First-principles data

| Crystal | Symmetry | measured | Method | Remark | Highest Γ-point phonon frequency [cm⁻¹] |
|---|---|---|---|---|---|
| cubic indium aluminum arsenide (InAl3As4) | P-43m | - | HSEsol | without LO-TO splitting | 375 |
| Ca2Sb2O7 | Imma | - | DFT (r2SCAN) | without LO-TO splitting | 841 |
| monoclinic europium(II) orthosilicate | - | - | DFT (r2SCAN) | without LO-TO splitting | 951 |
| rhombohedral Ca3Ge9B36C | R3m | - | DFT (r2SCAN) | without LO-TO splitting | 1039 |
| monoclinic sodium calcium iodide (Na2Ca3I8) | C2/m | - | hybrid DFT (HSE06) | without LO-TO splitting | 203 |
| hexagonal SrIn2O4 (strontium indium oxide) | P6_3 | - | r2SCANh | without LO-TO splitting | 770 |
| orthorhombic MgSnAsP | I2_12_12_1 | - | r2SCANh | without LO-TO splitting | 343 |
| monoclinic K2Ti4O9 (potassium tetratitanate) | C2/m | - | hybrid DFT (HSE06) | without LO-TO splitting | 951 |
| trigonal Sc2TeO6 (scandium tellurate) | P321 | - | DFT (r2SCAN) | without LO-TO splitting | 780 |
| trigonal BaSb2O6 (barium metaantimonate) | P-31m | - | hybrid DFT (HSE06) | without LO-TO splitting | 681 |
| orthorhombic Ca3V2O8 (tricalcium divanadate) | Cmce | - | r2SCAN0 | without LO-TO splitting | 924 |
| cubic Ba2CaTeO6 | Fm-3m | highest zone-centre phonon 748 cm⁻¹ (powder, Raman) | r2SCANh | without LO-TO splitting | 763 |
| Ti3SnO8 | P2 | - | r2SCANh | without LO-TO splitting | 822 |
| cubic lutetium cadmium oxide (Lu2CdO4) | Fd-3m | - | r2SCAN0 | without LO-TO splitting | 612 |
| BaSr3O4 | Pm-3m | - | PBE0 | without LO-TO splitting | 305 |
| triclinic lanthanum bismuth oxide (La10Bi8O27) | P1 | - | DFT (r2SCAN) | without LO-TO splitting | 692 |